Computed values

formula; space group; system; observed; functional; remark; result
langbeinite-type thallium cadmium sulfate; -; -; a = 10.421 Å (295 K, diffraction); PBE0; -; lattice parameter a 10.514 Å
covellite copper monosulfide; P6_3/mmc; -; a = 3.8, c = 16.36 Å (covellite); r²SCAN+D4; -; "lattice parameter a 3.755 Å; c-axis length 16.252 Å"
A15 IrCr3; -; -; -; r²SCAN0; in its own antiferromagnetic order; total magnetic moment per atom 0.00 Bohr magnetons per atom
Na2Te; Fm-3m; on the r2SCAN+rVV10 structure; -; DD-RSH-CAM with spin-orbit coupling; -; computed E_g (direct) 3.67 eV
Pt5Se4; P21/c; -; formation enthalpy = -241.67 kJ/mol; HSEsol; -; formation energy -0.46 eV per atom
kalininite (zinc thiochromite); -; -; saturation moment per atom = 0.8571 μB (single crystal, in a saturating field, 1.5 K, pulsed-field magnetisation); AM05; in its own antiferromagnetic order; total magnetic moment per atom 0.00 Bohr magnetons per atom
hexagonal perovskite Ta4Ba5O15; -; -; static permittivity = 30.2 (powder, microwave dielectric resonator); PBEsol; -; static dielectric constant κ 40.0
cubic sodium chlorate; -; -; a = 6.577 Å; SCAN; -; lattice parameter a 6.486 Å
alpha-iron(III) oxide; -; -; formation enthalpy = -824.2 kJ/mol (haematite, 298.15 K); PBE0; -; formation energy -1.77 eV per atom
rhombohedral silver tantalate; R3c; with r2SCAN cell and atomic positions; -; DD-r²SCANH with spin-orbit coupling; -; computed band-gap energy 3.72 eV
monoclinic In2Ag2GeSe6; Cc; -; a = 12.692, b = 7.492, c = 12.644 Å (on the paper's own axes); vdW-DF-cx; -; "lattice parameter a 12.662 Å; length of lattice vector b 7.513 Å; c-axis length 12.624 Å; angle between the a and c axes 110.14 deg"
rutile SnO2; P42/mnm; -; bulk modulus = 218 GPa (cassiterite, isothermal); BLYP; -; bulk modulus K 155 GPa